Q: What does PBE+D3(BJ) give for SnW₂S₆ in P3m1?
A: The energy of formation is -0.61 eV/atom.

Q: What does r2SCAN meta-GGA give for CrHfSb₂ in P3̄m1 (remark: not the ground state; doubtful: it includes the strain energy of another functional's geometry)?
A: The energy of formation is -0.35 eV/atom.

Task: estimate the DFT-LDA result for MnMgPCl in R3m (remark: not the ground state; doubtful).
Answer: energy of formation -0.67 eV/atom

Q: What does DFT-LDA give for NiFe₃O in Pm3̄m?
A: The energy of formation is -0.30 eV/atom.

Task: estimate the GGA-PBEsol result for RhLi₄H₄ in I4/m.
Answer: energy of formation -0.44 eV/atom

Q: What does PBE+D3(BJ) give for ReMoP₂Cl₂ in Cm?
A: The energy of formation is -0.14 eV/atom.

Task: estimate the PET-OMat-S (machine-learned potential) result for Hg3Se2Te in P3m1.
Answer: energy of formation -0.17 eV/atom

Task: estimate the SevenNet-0 (machine-learned potential) result for Al4N3F3 in C2.
Answer: energy of formation -1.97 eV/atom

Task: estimate the PET-OMat-S (machine-learned potential) result for TiVSi2 in Cmmm.
Answer: energy of formation -0.40 eV/atom

Task: estimate the PET-OMat-S+D3(BJ) (machine-learned potential) result for Zn₂SeTe in P3m1.
Answer: energy of formation -0.49 eV/atom

Task: estimate the SevenNet-0 (machine-learned potential) result for PbSnBa₂O₆ in P4/mmm.
Answer: energy of formation -1.97 eV/atom

Task: estimate the DFT-LDA result for Ti₂HfSr₃O₉ in P3̄m1 (remark: doubtful: it includes the strain energy of another functional's geometry).
Answer: energy of formation -3.57 eV/atom

Task: estimate the r2SCAN meta-GGA result for AgIn2 in Fm-3m.
Answer: energy of formation -0.06 eV/atom

Task: estimate the GGA-PBE result for SnCdSSe in R3m.
Answer: energy of formation -0.45 eV/atom

Task: estimate the GGA-PBE result for Pb2SnTiO6 in P4/mmm.
Answer: energy of formation -1.85 eV/atom

Task: estimate the GGA-PBEsol result for InAs in Immm.
Answer: energy of formation -0.06 eV/atom
Experiment gives InAs (F-43m) a formation enthalpy of -58.6 kJ/mol (298 K).

Q: What does PW91 give for BC₂O in P222₁?
A: The energy of formation is -0.03 eV/atom.

Q: What does GGA-PBEsol give for ZnPbSSe in P3m1?
A: The energy of formation is -0.47 eV/atom.

Task: estimate the MACE-MPA-0 (machine-learned potential) result for MnS₂ in Pnnm (remark: not the ground state).
Answer: energy of formation -0.54 eV/atom
Experiment gives MnS2 (Pa-3) a formation enthalpy of -210 kJ/mol (298 K, thermochemical tables).

Task: estimate the revPBE result for Ba2SnTiO6 in Amm2.
Answer: energy of formation -2.58 eV/atom

Task: estimate the GGA-PBE result for K₃NaS₂ in Fd3̄m (remark: doubtful: it includes the strain energy of another functional's geometry).
Answer: energy of formation -1.00 eV/atom

Q: What does PW91 give for TlLuSSe in R3m (remark: doubtful: it includes the strain energy of another functional's geometry)?
A: The energy of formation is -1.39 eV/atom.

Q: What does LAK give for Ba2NbTaO6 in P4/mmm (remark: doubtful: it includes the strain energy of another functional's geometry)?
A: The energy of formation is -3.14 eV/atom.

Q: What does SevenNet-l3i5 (machine-learned potential) give for Mg₂Hg₂S₃Se in P3m1?
A: The energy of formation is -0.72 eV/atom.

Q: What does GGA-PBEsol give for Pd₆InBBi in P6̄?
A: The energy of formation is -0.30 eV/atom.

Task: estimate the GGA-PBEsol result for TiHfPb₂O₆ in P4mm.
Answer: energy of formation -2.47 eV/atom

Task: estimate the DFT-LDA result for Zn₂AsBr in R3m.
Answer: energy of formation -0.32 eV/atom

Task: estimate the r2SCAN meta-GGA result for Co₂PtSi₆ in P3̄m1.
Answer: energy of formation -0.42 eV/atom

Q: What does GGA-PBEsol give for Ni₄Co₄Si₃Ge in Pm (remark: doubtful: it includes the strain energy of another functional's geometry)?
A: The energy of formation is -0.48 eV/atom.

Q: What does PET-MAD-S 1.6 (machine-learned potential) give for AlGaTlP₃ in Imm2?
A: The energy of formation is -0.34 eV/atom.

Task: estimate the GGA-PBE result for PtHf₃S₈ in R3̄m.
Answer: energy of formation -1.19 eV/atom

Task: estimate the SevenNet-l3i5 (machine-learned potential) result for TiCo6Si6 in P6/mmm.
Answer: energy of formation -0.59 eV/atom